Computed values

According to PBEsol, Se substituting for Cl (next to 4 Cs and 2 Rb) in CsRbCl2 (P4/mmm) (1 in 16) has an a-axis length of 4.770 Å, a lattice parameter c of 6.756 Å, a mean distance between the dopant and its 6 nearest neighbours of 3.445 Å and a volume change per atom of 0.803 %.
According to PBEsol, PdNiGe (No. 31) has an a-axis length of 3.894 Å, a unit-cell edge length b of 5.473 Å, a lattice parameter c of 7.450 Å, a density of 9.947 g cm⁻³, an avg. NN distance rNN of 2.437 Å and a minimum interatomic distance of 2.417 Å. In the lab, PdNiGe (PbFCl type, P4/nmm) shows a density of 9.74 g/cm³ (X-ray density, X-ray diffraction).
At the PBEsol level, Ta substituting for Hf in HfTiO4 (C2/m) (1 in 6) shows an a-axis length of 10.70 Å, a unit-cell edge length b of 3.904 Å, a lattice parameter c of 7.729 Å, a mean distance between the dopant and its 6 nearest neighbours of 1.980 Å and a volume change per atom of -0.522 %.
At the PBE level, Hf5TiN6 (P-3m1) shows an a-axis length of 3.190 Å and a lattice parameter c of 15.56 Å.
According to PBE+D3(BJ), Mo4S7Se (No. 6) has an a-axis length of 5.477 Å, a unit-cell edge length b of 3.163 Å and a lattice parameter c of 12.17 Å.
At the r2SCAN level, Mg5Se2Te3 (C2/m) shows an a-axis length of 7.051 Å, a unit-cell edge length b of 4.071 Å and a lattice parameter c of 16.79 Å.
At the PBE level, a hafnium-on-zirconium substitution in Ba2ZrTiO6 (No. 99) (1-in-4 replacement) shows an a-axis length of 5.806 Å, a lattice parameter c of 4.240 Å, a mean distance between the dopant and its 6 nearest neighbours of 2.104 Å and a volume change per atom of -0.353 %.
According to PBEsol, Zn substituting for Ga in InGaTe2 (R-3m) (1 in 7) has an a-axis length of 4.233 Å, a lattice parameter c of 20.63 Å, a mean distance between the dopant and its 6 nearest neighbours of 2.882 Å and a volume change per atom of -0.654 %.
According to PBEsol, TaAs (I41md) has an a-axis length of 3.432 Å, a lattice parameter c of 11.60 Å, a density of 12.44 g cm⁻³, an avg. NN distance rNN of 2.597 Å and a minimum interatomic distance of 2.597 Å. In experiments on TaAs (I41md), a = 3.435, c = 11.641 Å (body-centred tetragonal NbAs type, literature crystal structure determination).
At the PBEsol level, Ge4Si3C (No. 160) shows an a-axis length of 3.776 Å and a lattice parameter c of 37.05 Å.
At the r2SCAN level, an arsenic-on-silicon substitution (site 1 of 10) in GeSi5 (No. 8) (1-in-30 replacement) shows an a-axis length of 10.75 Å, a unit-cell edge length b of 3.898 Å, a lattice parameter c of 12.66 Å, a mean distance between the dopant and its 4 nearest neighbours of 2.441 Å and a volume change per atom of 0.293 %.
At the r2SCAN level, O substituting for F (site 4 of 4) in GaAl2F9 (Cmmm) (1 in 18) shows an a-axis length of 5.179 Å, a unit-cell edge length b of 15.54 Å, a lattice parameter c of 3.664 Å, a mean distance between the dopant and its 2 nearest neighbours of 1.841 Å and a volume change per atom of 0.604 %.
At the PBE level, Cd4S3Te (No. 25) shows an a-axis length of 4.317 Å, a unit-cell edge length b of 8.648 Å, a lattice parameter c of 6.076 Å, a density of 4.930 g cm⁻³, an avg. NN distance rNN of 2.609 Å and an average bond length from S to its 4 closest atoms of 2.589 Å.
According to PBE, Al4AsN3 (P-43m) has an a-axis length of 4.747 Å.
At the r2SCAN level, an oxygen-on-nitrogen substitution (site 1 of 3) in Ti4NbC2N3 (No. 160) (dopant: O, 8.33%) shows an a-axis length of 3.054 Å, a lattice parameter c of 37.33 Å, a mean distance between the dopant and its 6 nearest neighbours of 2.227 Å and a volume change per atom of 0.232 %.
According to PBEsol, α-GeTe (+1.6% biaxial strain in the (0001) plane) has an a-axis length of 4.230 Å and a lattice parameter c of 10.28 Å. Experimentally, unstrained GeTe (R3m) has a = 4.16, c = 10.677 Å (powder XRD).